First-principles data

MACE-MPA-0 (machine-learned potential) predicts that LaNa2O6I (space group R-3) (-2% biaxial strain in the (11-20) plane) has a mean atomic volume of 14 Å³ per atom.

PET-OMat-S+D3(BJ) (machine-learned potential) predicts that cadmium oxide (space group R3m) (-1% uniaxial strain along [0001]) has a mean atomic volume of 17 Å³ per atom. Experimentally, unstrained CdO (Fm-3m) has a volume of 12.95 Å³/atom (diffraction).

r2SCAN+SOC gives BaZn2SiSn (space group I4mm) a mean atomic volume of 23 Å³ per atom.

PBEsol gives ScTaB2 (space group Amm2) a mean atomic volume of 12 Å³ per atom.

PET-OMat-S (machine-learned potential) predicts that SnMnSr2O6 (space group I4/m) has a mean atomic volume of 13 Å³ per atom.

HSE06 gives SnHgK2Se4 (space group I-42m) a mean atomic volume of 30 Å³ per atom. Experimentally, it has a volume of 28.27 Å³/atom (diffraction).

PET-OMAD-S (machine-learned potential) gives Sn2Cd3Te5 (space group C2/m) a mean atomic volume of 28 Å³ per atom.

HSE06 predicts that Al3GaN3P (space group Amm2) (at 6 GPa) has a mean atomic volume of 12 Å³ per atom.

vdW-DF gives pseudocubic Si3P4 (space group P-43m) (+1.5% biaxial strain in the (110) plane) a mean atomic volume of 20 Å³ per atom.

r²SCAN predicts that CoFeBa4O6 (space group C2/m) has a mean atomic volume of 17 Å³ per atom.

MS2 gives MgBaSF2 (space group P4mm) a mean atomic volume of 19 Å³ per atom.

MACE-MPA-0 (machine-learned potential) predicts that Zr2FeLiO6 (space group R3) has a mean atomic volume of 12 Å³ per atom.